Computed values

## AlGaLaN₃ (space group Cc)
r2SCAN meta-GGA results
bulk modulus: 155 GPa

## Os₂Th (space group P6₃/mmc)
r2SCAN meta-GGA results
bulk modulus: 217 GPa

## SrCaOs6Pt2Sb24 (space group R-3)
r2SCAN meta-GGA results
bulk modulus: 106 GPa

## LaVO4 (space group I41/a)
r2SCAN meta-GGA results
bulk modulus: 135 GPa
measured: LaVO4 (P21/c): bulk modulus = 106 GPa (equation of state)

## O₆RuTa₂ (space group P4₂/mnm)
r2SCAN meta-GGA results
bulk modulus: 237 GPa

## Ag₂BiGaO₁₂Te₂Zn₂ (space group I4₁/acd)
r2SCAN meta-GGA results
bulk modulus: 121 GPa

## PtPHS (space group Pc)
r2SCAN meta-GGA results
bulk modulus: 40 GPa

## HgIn2Te4 (space group R3)
r2SCAN meta-GGA results
bulk modulus: 20 GPa
measured: HgIn2Te4 (defect stannite, I-42m): bulk modulus = 29.9 GPa (single crystal, 77 K, ultrasonic)

## FeMn₃Y₂ (space group R3̄m)
r2SCAN meta-GGA results
bulk modulus: 59 GPa

## ReTcW₂ (space group Fm3̄m)
DFT (PBEsol) results
bulk modulus: 341 GPa

## Ga2GeO5 (space group Pnnm)
r2SCAN meta-GGA results
bulk modulus: 132 GPa

## AlBMnO₄ (space group Pnma)
r²SCAN+U results
bulk modulus: 176 GPa

## As₃SiTi₄ (space group P6̄m2)
r2SCAN meta-GGA results
bulk modulus: 126 GPa

## Al₂Re (space group P6₂22)
r2SCAN meta-GGA results
bulk modulus: 194 GPa

## Sr2Rh3Ir2B4 (space group F222)
r2SCAN meta-GGA results
bulk modulus: 181 GPa

## O₃RuSr (space group Cmcm)
r2SCAN meta-GGA results
bulk modulus: 168 GPa
measured: O3RuSr (orthorhombic perovskite, Pnma): bulk modulus = 192 GPa (powder, 300 K, high-pressure XRD equation of state)